Computed values

crystal	symmetry	case	functional	remark	result	observed
BiSb$_{3}$SeTe$_{5}$	Cm	-	PBE	-	atomic volume 34.4 Å³ per atom	-
ordered TaW$_{1.5}$Mo$_{0.5}$	Cmm2	(010)-oriented surface, 4.5 Å thick layer	optB88-vdW	-	DOS within ~0.2 eV of E$_{F}$ 1.099 states/eV per atom	-
Ta2TiC3	P-3m1	-	PET-MAD-S 1.6 (machine-learned potential)	-	E$_{form}$ -0.87 eV atom⁻¹	-
ordered Mo$_{0.5}$W$_{0.5}$S$_{2}$	-	2D sheet	revPBE	-	ionization potential 5.63 eV	-
L12 LaSn$_{3}$	-	-	PBE	-	aggregate compressional wave velocity V$_{P}$ 3.509 km s⁻¹; transverse sound velocity v$_{t}$ of the polycrystalline aggregate 1.924 km s⁻¹; Debye characteristic temperature from elastic data 210.3 K	Debye temperature 205 K (calorimetric, experimental value quoted from Bucher et al.)
ordered Ta$_{0.375}$Nb$_{0.625}$N	P3m1	C-for-N substitution (C$_{\mathrm{N}}$) (site 7 of 8), 12.5% C doping	PBEsol	-	a 2.943 Å; lattice parameter c 22.87 Å; average distance from the dopant site to its 6 nearest neighbors 2.213 Å; change in average atomic volume 0.671 %	-
NaLiTaNbO6	C2	-	PBE	-	directionally averaged hole effective mass (harmonic mean) 1.991 m_e	-
Li$_{4}$Ta$_{3}$NbO$_{12}$	R3	-	SevenNet-l3i5+D3(BJ) (machine-learned potential)	-	bulk modulus B$_{0}$ 122 GPa	-
WGeSi	Cmcm	(010)-oriented surface, 12.1 Å thick layer	MACE-MPA-0 (machine-learned potential)	-	surface energy σ 1.67 J/m2	-
InGaAlP$_{3}$	Cm	neutral In-on-P antisite defect (In$_{\mathrm{P}}$) (next to 2 Al, 1 Ga and 1 In), (100) biaxial strain ε = +1.6% (indexed on the ordered crystal's axes), 36 atoms per cell	r²SCAN	-	maximum local spin moment 0.335 Bohr magnetons	-
MoSeTe	P3m1	-	PW91	doubtful: the gap is so narrow that the bands may be crossed or inverted	calculated E$_{g}$ (direct) 0.834 eV	-
CoNiB$_{2}$	Amm2	-	PBE	-	a 2.989 Å; unit-cell parameter b 2.922 Å; lattice parameter c 7.270 Å	-
ordered Zr$_{0.5}$Ti$_{0.5}$N	R$\bar{3}$m	(11$\bar{2}$0)-oriented surface, 7.8 Å thick layer	r²SCAN	doubtful	DOS within ~0.2 eV of E$_{F}$ 0.464 states/eV per atom	-
SnBiSbTe4	R3m	sheet, 1 layer	rev-vdW-DF2	-	average nearest-neighbor distance 3.094 Å; thickness between the outermost atoms 11.24 Å; a 4.381 Å	-
ordered Sn$_{0.5}$Ge$_{0.5}$O$_{2}$	Cmmm	neutral O self-interstitial (O$_{\mathrm{i}}$), relative to the pure elements, supercell of 24 atoms	PBE	-	E$_{form}$ 2.08 eV	-
ordered Ga$_{1.5}$Al$_{0.5}$O$_{3}$	R3	-	PBEsol	-	E$_{form}$ -2.25 eV atom⁻¹	-
In$_{2}$GaAlS$_{6}$	R3	neutral Al-on-In antisite defect (Al$_{\mathrm{In}}$) (site 2 of 2), relative to the pure elements, supercell of 30 atoms	PBE	doubtful: it includes the strain energy of another functional's geometry	E$_{form}$ -1.28 eV	-
TiCo$_{6}$Ge$_{6}$	P6/mmm	(10$\bar{1}$1)-oriented surface, 11.4 Å thick layer	LDA	-	E$_{vac}$ − E$_{F}$ 4.82 eV	-
CdZn4S5	R3m	-	Stillinger-Weber (force field)	-	lowest q = 0 optical phonon frequency ν$_{opt}$ (minus sign if imaginary) 46.89 cm⁻¹	-
ordered NaBr$_{0.5}$Cl$_{0.5}$	P4/mmm	(110)-oriented surface, 11.5 Å thick layer	PBE+D3	-	ionization potential 6.72 eV	-
baddeleyite-type HfO$_{2}$	-	-	HSE06@PBE	-	calculated E$_{g}$ (direct) 5.910 eV	smallest direct gap 5.61 eV (monoclinic, powder, 300 K, diffuse reflectance)
Sn$_{2}$SiGe$_{3}$	P3m1	Al-for-Sn substitution (Al$_{\mathrm{Sn}}$) (next to 3 Ge and 1 Sn), 1/12 substitution	PBE	-	a 4.187 Å; lattice parameter c 21.15 Å; average distance from the dopant site to its 4 nearest neighbors 2.524 Å; change in average atomic volume -1.575 %	-
D022 TiAl$_{3}$	-	(100)-oriented surface, 5.7 Å thick layer	r²SCAN	-	calculated band gap 0.00 eV	bulk TiAl3 (phase not stated): band gap 0 eV (metallic, no gap)
β-Sn3N4	P63/m	(0001) surface, 8.6 Å film	LDA	doubtful: it includes the strain energy of another functional's geometry	surface energy σ 1.90 J/m2	-